DFT results

compound & space group & experiment & theory & elastic stiffness c33 [GPa] & elastic stiffness c44 [GPa] & elastic stiffness c66 [GPa] \\
\hline
Mn7SiO12 & I41/acd & - & HSEsol & 344 & 88.1 & 64.4 \\
BaMn$_{2}$P$_{2}$ & I4/mmm & - & PBEsol & 122 & 57.5 & 86.3 \\
perovskite sodium manganese trifluoride & - & - & B3LYP & 95.6 & 22.9 & 26.3 \\
zinc-blende CuCl & F-43m & C44 = 15.7 GPa (cubic ZnS structure) & BLYP & 48.7 & 17.8 & 17.8 \\
Ca2Fe2O5 & Pnma & - & optB88-vdW & 198 & 59.6 & 56.8 \\
face-centered cubic strontium & - & C44 = 9.9 GPa (from measured phonon spectra) & vdW-DF-cx & 14.9 & 15.4 & 15.4 \\
RbCaF$_{3}$ (rubidium calcium fluoride) & Pm$\bar{3}$m & - & MS2 & 115 & 20.0 & 20.0 \\
tetragonal spinel trimanganese tetraoxide & - & - & B3LYP & 141 & 56.6 & 31.9 \\
CsH$_{2}$PO$_{4}$ (CDP) & P2$_{1}$/m & - & r2SCANh & 37.2 & 10.7 & 8.8 \\
CeCu2Si2 & I4/mmm & - & r2SCAN+D3 & 206 & 96.3 & 72.6 \\
thenardite-type cadmium orthosilicate & - & - & vdW-DF3-opt2 & 269 & 21.3 & 39.5 \\
half-Heusler niobium iron antimonide & - & - & PBEsol & 341 & 71.2 & 71.2 \\
matlockite-type strontium chlorofluoride & - & C33 = 76.8 GPa (ultrasonic and Brillouin scattering), C44 = 28.7 GPa (ultrasonic and Brillouin scattering), C66 = 31.5 GPa (ultrasonic and Brillouin scattering) & revTPSS & 71.6 & 28.0 & 30.0 \\
BaZnF$_{4}$ (barium zinc fluoride) & Cmc2$_{1}$ & - & SCAN & 84.2 & 20.6 & 30.5 \\
L10 NbIr & - & - & r2SCAN+D4 & 480 & 140 & 50.7 \\
chalcopyrite zinc tin phosphide & - & - & HSE06 & 114 & 55.8 & 55.1 \\
cubic boron arsenide & - & C44 = 149 GPa (zinc blende, single crystal, 300 K, picosecond ultrasonics with literature bulk modulus) & r2SCAN & 289 & 157 & 157 \\
LaRu$_{4}$P$_{12}$ & Im$\bar{3}$ & - & MS2 & 312 & 111 & 111 \\
cubic Ru$_4$CeSb$_{12}$ & Im$\bar{3}$ & - & r2SCAN+D3 & 219 & 49.6 & 49.6 \\
Fe7C3 & Pnma & - & PBE & 418 & 113 & 58.8 \\
Er (erbium metal) & P6$_{3}$/mmc & C33 = 85.54 GPa (hexagonal, single crystal, 298 K), C44 = 27.4 GPa (hexagonal, single crystal, 298 K) & revPBE & 84.6 & 27.8 & 28.0 \\
rock-salt barium monoxide & - & C44 = 34.4 GPa (rocksalt) & HSE06 & 126 & 37.3 & 37.3 \\
LiF & Fm-3m & C44 = 63.5 GPa (cubic, single crystal, 298 K) & r2SCAN & 139 & 67.3 & 67.3 \\
NdB$_{6}$ (neodymium hexaboride) & Pm$\bar{3}$m & C44 = 59 GPa (single crystal, 200 K, ultrasonic) & B3LYP & 465 & 66.4 & 66.4 \\